{"formula": "orthorhombic Na2PbI4", "sg": "Cmmm, #65", "xc": "DD-RSH-CAM", "calculated smallest direct gap [eV]": 4.605}
{"formula": "CsInW2O8", "sg": "P-3m1", "case": "-3% biaxial strain in the (10-10) plane", "xc": "DFT (r2SCAN)", "remark": "without LO-TO splitting", "top zone-centre optical mode [cm⁻¹]": 1028}
{"formula": "tetragonal Ba2AgAsO6", "sg": "I4/m, #87", "xc": "N12", "CBM effective mass [mₑ]": 1.69}
{"formula": "tetragonal Ti2NbB2", "sg": "P4/mbm, #127", "case": "on the lattice of Ti2VB2", "xc": "DFT-PBEsol", "calculated E_g [eV]": 0.00}
{"formula": "tetragonal SrNi2As2", "sg": "I4/mmm, #139", "case": "+3% biaxial strain in the (100) plane", "xc": "OFR2", "cell volume per atom [Å3/atom]": 18.4}
{"formula": "cubic MnRu2Bi", "sg": "Fm-3m, #225", "xc": "DFT (r2SCAN)", "lowest zone-center optical phonon frequency (negative if imaginary) [cm⁻¹]": 163.3}
{"formula": "monoclinic CsAlS2", "sg": "C2/c, #15", "xc": "DFT-PBEsol", "remark": "doubtful: two programs disagree under PBEsol", "cell volume per atom [Å3/atom]": 30.0}
{"formula": "tetragonal BaPdZnAs2", "sg": "I-4m2, #119", "xc": "DFT-PBEsol", "heat of formation [eV/atom]": -0.69}
{"formula": "orthorhombic TiMo5CuAg", "sg": "Pmm2, #25", "xc": "hybrid DFT (HSE06)", "calculated E_g [eV]": 0.00}
{"formula": "hexagonal Hf5TiS6", "sg": "P-62m, #189", "case": "+2% biaxial strain in the (0001) plane, other dimensions held", "xc": "r²SCAN-L", "calculated E_g [eV]": 0.00}
{"formula": "TiO2(B)", "xc": "AM05", "cell volume per atom [Å3/atom]": 11.9, "lab value": "TiO2 (P42/mnm): volume 10.41 Å³/atom (diffraction)"}
{"formula": "trigonal InGa5As6", "sg": "P31m, #157", "xc": "MS2", "remark": "doubtful: it includes the strain energy of another functional's geometry", "energy of mixing ΔE_mix (reference states: InAs and GaAs, both in space group P63mc) [meV atom⁻¹]": 5.813}
{"formula": "tetragonal LiCaSb", "sg": "P4/nmm, #129", "xc": "DFT-PBEsol", "compression modulus [GPa]": 39}
{"formula": "YCuSn", "sg": "P4/nmm", "xc": "PET-OMat-S (machine-learned potential)", "heat of formation [eV/atom]": -0.59}
{"formula": "1T-HfSe2", "case": "at 2 GPa", "xc": "r²SCAN+D3(BJ)", "calculated smallest direct gap [eV]": 1.604, "lab value": "HfSe2 (1T, P-3m1) at ambient pressure: smallest direct gap 2.02 eV (reflectivity)"}
{"formula": "orthorhombic In3GaAl2Sb6", "sg": "Pmm2, #25", "xc": "PET-OMAD-S (machine-learned potential)", "cell volume per atom [Å3/atom]": 31.7}